DFT results

compound & space group & case & functional & remark & result & experimental value \\
\hline
Ti2SnC & R3m & on the lattice of Ti2GaC & r²SCAN & - & mean distance to the closest neighbouring atom 2.278 Å; average distance from the Sn site to its 13 nearest neighbors 2.993 Å & - \\
In$_{3}$Al$_{3}$As$_{2}$Sb$_{4}$ & P3m1 & - & optB88-vdW & - & mean atomic volume 30.8 Å³ per atom & - \\
InAl3P2Sb2 & R3m & - & HSE06 & - & lattice constant a 4.193 Å; length of lattice vector c 41.02 Å; crystallographic density D$_{x}$ 3.998 g cm⁻³; mean distance to the closest neighbouring atom 2.483 Å; min. Al–1NN distance 2.359 Å; longest Al–neighbour distance in the first coordination sphere 2.654 Å & - \\
LiCu$_{2}$Ni & P4/mmm & - & PBEsol+DMFT & - & long-time d-shell moment in the paramagnet (maximum over sites) 0.119 μB; maximum instantaneous local moment of a d shell 0.934 μB; quasiparticle mass renormalization 1.314 & - \\
Fe$_{2}$Pt & Fd$\bar{3}$m & - & r²SCAN & - & lowest Γ-point phonon frequency excluding acoustic modes (imaginary reported as negative) 110.2 1/cm & - \\
MgYCu$_{2}$ & P6$_{3}$/mmc & - & PET-OMAD-S (machine-learned potential) & - & single-crystal elastic constant C44 31.98 GPa; ν$_{VRH}$ 0.309; longitudinal wave velocity of the polycrystalline aggregate 4.606 km/s; transverse sound velocity v$_{t}$ of the polycrystalline aggregate 2.421 km/s; Debye temperature (elastic) 307.5 K & - \\
HfTi5Fe4Ni2 & I4/mmm & - & r2SCAN+rVV10 & - & calculated band gap 0.00 eV & - \\
Ca3GeO & Imma & on the lattice of Ca3SiO & HSE06 & - & calculated band gap 0.60 eV & unstrained Ca3GeO (Imma): band gap 0.8 eV (powder, diffuse reflectance) \\
rock-salt YN & Fm-3m & -1.5% uniaxial strain along [001] & QSGW & - & calculated band gap 1.26 eV & unstrained YN (Fm-3m): band gap 1.5 eV \\
HfSnPtSe$_{5}$S & P1 & - & HSE06 & - & calculated band gap 1.53 eV & - \\
Al2Si2O7 & C2/m & - & HSE06+BSE & - & BSE refractive index at 589 nm 1.774 & Al2Si2O7 (high-pressure phase): refractive index 1.757 (at 589 nm, mean index, synthesised above about 100 kbar, possible OH content) \\
CuMn$_{2}$As$_{2}$O$_{8}$ & P$\bar{1}$ & on the lattice of CuZn2As2O8 & MACE-MPA-0 (machine-learned potential) & - & lowest Γ-point phonon frequency excluding acoustic modes (imaginary reported as negative) 87.02 1/cm & - \\
Th2NAsO & P3m1 & +1% biaxial strain in the (0001) plane & r²SCAN & - & lowest Γ-point phonon frequency excluding acoustic modes (imaginary reported as negative) 89.51 1/cm; mean clamped-ion dielectric constant 8.544; zero-frequency electronic refractive index (directional average) 2.923 & - \\
La$_{2}$CuAuZn$_{4}$Ge$_{2}$ & Amm2 & - & PET-MAD-S 1.6 (machine-learned potential) & - & transverse sound velocity v$_{t}$ of the polycrystalline aggregate 2.003 km/s; Debye temperature (elastic) 248.9 K & - \\
Zr$_{3}$Te$_{2}$Se & R32 & - & rMS-RPBEl & - & mixing enthalpy with respect to P$\bar{6}$m2 ZrTe and P$\bar{6}$m2 ZrSe 40.70 meV atom⁻¹ & - \\
Al$_{2}$TeS & C2/m & - & rVV10 & - & calculated band gap 0.95 eV & - \\
AlB2-type niobium diboride & P6/mmm & +1.2% shear strain between [11-20] and [0001] & PBEsol & without LO-TO splitting & highest optical phonon frequency at Γ 808 1/cm & - \\
CsCl-type iron monosilicide & - & at 3 GPa & r²SCAN & - & lattice constant a 2.719 Å; crystallographic density D$_{x}$ 6.937 g cm⁻³; mean distance to the closest neighbouring atom 2.354 Å; min. Fe–1NN distance 2.354 Å; longest Fe–neighbour distance in the first coordination sphere 2.354 Å; relative change in volume ΔV/V$_{0}$ -1.090 % & FeSi (Pm-3m): a = 2.77 Å (film, X-ray diffraction); FeSi (cubic, P213) at ambient pressure: density 6.1 g/cm³ (298 K) \\
Li$_{2}$In & Cmcm & - & MACE-MPA-0 (machine-learned potential) & - & ΔE$_{f}$ -0.30 eV per atom & - \\
PtCu$_{3}$ & R$\bar{3}$m & on the lattice of PtNi3 & r²SCAN & - & lowest Γ-point phonon frequency excluding acoustic modes (imaginary reported as negative) 70.97 1/cm & - \\
AuCuGa$_{2}$Te$_{2}$Se$_{2}$ & C2 & - & HSE06 & - & mixing enthalpy with respect to I$\bar{4}$2m AuCuGa$_{2}$Te$_{4}$ and I$\bar{4}$2m AuCuGa$_{2}$Se$_{4}$ 10.74 meV atom⁻¹ & - \\
Cu$_{5}$Sn & R32 & - & SOGGA & - & mean atomic volume 12.8 Å³ per atom & - \\
osmium tetroxide & I$\bar{4}$2m & at 8 GPa & r2SCAN+D3(BJ) & - & lowest Γ-point phonon frequency excluding acoustic modes (imaginary reported as negative) 194.2 1/cm & - \\
HfTeHBr & R3m & - & r2SCAN+D3(BJ) & - & ΔE$_{f}$ -1.12 eV per atom & - \\
scheelite-type HfSiO4 & I41/a & -1.2% biaxial strain in the (110) plane & r²SCAN & - & length of lattice vector c 10.34 Å; crystallographic density D$_{x}$ 7.831 g cm⁻³; mean distance to the closest neighbouring atom 1.723 Å; min. Si–1NN distance 1.642 Å; longest Si–neighbour distance in the first coordination sphere 1.649 Å; strain component in the direction normal to (110) 0.889 % & unstrained HfSiO4 (scheelite type, I41/a): a = 4.719, c = 10.433 Å, density 7.76 g/cm³ \\
Cs$_{2}$SrZnI$_{2}$Br$_{4}$ & I4/mmm & - & PBEsol & - & ΔE$_{f}$ -1.63 eV per atom & - \\
Cu$_{2}$Al$_{2}$SeS$_{3}$ & C2 & -1% uniaxial strain along [010] & LDA & - & strain energy E$_{s}$ 0.376 meV atom⁻¹; uniaxial stress σ (positive in tension) -0.653 GPa & - \\
Zn$_{2}$AlGaP$_{2}$O$_{2}$ & Pc & - & r²SCAN & - & reciprocal of the direction-averaged inverse hole effective mass 0.909 m₀; highest Γ-point phonon frequency of the simulation cell 641.0 1/cm; mixing enthalpy with respect to Pca21 ZnGaPO and Pca21 ZnAlPO 0.193 meV atom⁻¹ & - \\
Mn$_{3}$Co$_{4}$Si & I4/mmm & - & PET-OMat-S (machine-learned potential) & - & lowest Γ-point phonon frequency excluding acoustic modes (imaginary reported as negative) 180.9 1/cm & - \\
Ti$_{3}$Cd$_{2}$ & R$\bar{3}$m & on the lattice of Ti3Al2 & r²SCAN & - & magnetization M 0.47 Bohr magnetons per atom & - \\
WGe & P4/nmm & - & r²SCAN & - & crystallographic density D$_{x}$ 14.00 g cm⁻³; mean distance to the closest neighbouring atom 2.628 Å; lattice constant a 3.251 Å; length of lattice vector c 5.755 Å; average distance from the Ge site to its 14 nearest neighbors 2.887 Å & - \\
InGa$_{3}$PSbAs$_{2}$ & Pmm2 & - & HSE06 & - & calculated band gap 0.85 eV & - \\